Simulation summary

1. FeRuV₂ (P4/mmm, No. 123), biaxially strained by -1.6% in the (100) plane: PBEsol DOS near EF (about ±0.2 eV) 1.240 states/eV per atom, spin polarisation of the electronic states near the Fermi level 42.19 %, largest single-site spin moment (m_max) 1.204 μB, strain energy per atom 6.743 meV per atom, average in-plane stress (tensile positive) -5.317 GPa
2. alpha-Ta2C (P-3m1), at 5 GPa: PBE DOS near EF (about ±0.2 eV) 0.234 states/eV per atom, polarization-averaged intraband plasma energy 3.611 eV, Drude ħω_p (ab-plane component) 3.470 eV, bare c-axis plasma frequency ωp,c 3.877 eV, ρ × λ (directional average) 22.67 10⁻¹⁶ Ω m², basal-plane ρλ 24.49 10⁻¹⁶ Ω m²
3. ordered CdSe₀.₅Te₀.₅ (R3̄m, No. 166): PBE DOS near EF (about ±0.2 eV) 0.292 states/eV per atom, avg. Fermi velocity vF 4.764 10⁵ m/s
4. Cd₂MnO₄Zn (P3m1, No. 156): PBE DOS near EF (about ±0.2 eV) 0.085 states/eV per atom, spin polarisation of the electronic states near the Fermi level 57.93 %, largest single-site spin moment (m_max) 4.627 μB
5. AuCo₂Mn (Pmm2, No. 25): PBEsol DOS near EF (about ±0.2 eV) 0.914 states/eV per atom, avg. Fermi velocity vF 2.378 10⁵ m/s, spin polarisation of the electronic states near the Fermi level -63.30 %, largest single-site spin moment (m_max) 3.326 μB
6. SnSSe (P-6m2): PBEsol DOS near EF (about ±0.2 eV) 0.417 states/eV per atom
7. ordered NiGe₀.₅Si₀.₅ (P2₁/m, No. 11), under uniaxial strain of +2.4% in the [100] direction, other dimensions fixed: PBEsol DOS near EF (about ±0.2 eV) 0.298 states/eV per atom, uniaxial normal stress (compression negative) 6.229 GPa
8. AuITe₂ (Pmma, No. 51): PBEsol (remark: doubtful) DOS near EF (about ±0.2 eV) 0.117 states/eV per atom
9. B20 AlPt (P2₁3, No. 198): PBE (remark: doubtful) DOS near EF (about ±0.2 eV) 0.173 states/eV per atom
10. C₃Ta₂Zr (P3̄m1, No. 164), under uniaxial strain of +2.4% in the [0001] direction, other dimensions fixed: optB88-vdW DOS near EF (about ±0.2 eV) 0.308 states/eV per atom
11. NRu₂ (R3̄m, No. 166): LAK DOS near EF (about ±0.2 eV) 1.065 states/eV per atom, avg. Fermi velocity vF 4.235 10⁵ m/s
12. MnS (Fm3̄m, No. 225): LDA (remark: not the ground state) DOS near EF (about ±0.2 eV) 0.587 states/eV per atom, avg. Fermi velocity vF 6.022 10⁵ m/s, spin polarisation of the electronic states near the Fermi level -19.74 %, largest single-site spin moment (m_max) 4.105 μB; vs expt.: ordered moment 4.54 μB (for Mn, at 4.2 K, by neutron diffraction)